DFT results

CuMnSb (I-4m2), under biaxial strain of +1.5% in the (110) plane by PBEsol -> a-axis length 4.234 Å, unit-cell parameter c 6.027 Å, ρ 7.387 g/cm³, ⟨dNN⟩ 2.599 Å, shortest Cu nearest-neighbour distance 2.599 Å, distance from copper to the furthest atom in its first coordination sphere 2.599 Å
Sr2CuO2Br2 (I4/mmm), +2.25% uniaxial strain along [001] by r²SCAN+D3(BJ) -> V/N 19.8 Å³/atom [experimental value: unstrained Sr2CuO2Br2 (I4/mmm): volume = 19.50 Å³/atom (diffraction)]
Ge2OSeZr2 (P4mm) by PBEsol (remark: doubtful: it includes the strain energy of another functional's geometry) -> E_f -1.25 eV per atom
PtS7SeSn3 (R3m), uniaxial strain ε = -0.5% along [0001] by PBEsol (remark: doubtful) -> εs 13.8
O13Pb4Sb2Ti2 (Imm2), under biaxial strain of -0.75% in the (100) plane by PBE -> conduction-band effective mass 0.31 mₑ
TaZn2 (Fd-3m) by r²SCAN+SOC -> bulk modulus B 169 GPa
CoNiSi4 (P4/mmm), uniaxial strain ε = -1.5% along [100] by PBE -> unit-cell parameter c 5.421 Å, ρ 4.925 g/cm³, ⟨dNN⟩ 2.316 Å, shortest Si nearest-neighbour distance 2.308 Å, distance from silicon to the furthest atom in its first coordination sphere 2.780 Å, mean transverse strain ε_trans 0.479 %
chalcopyrite AgGaS2, relaxed from I-42d by PW91 -> V/N 22.1 Å³/atom [experimental value: volume = 21.30 Å³/atom (diffraction)]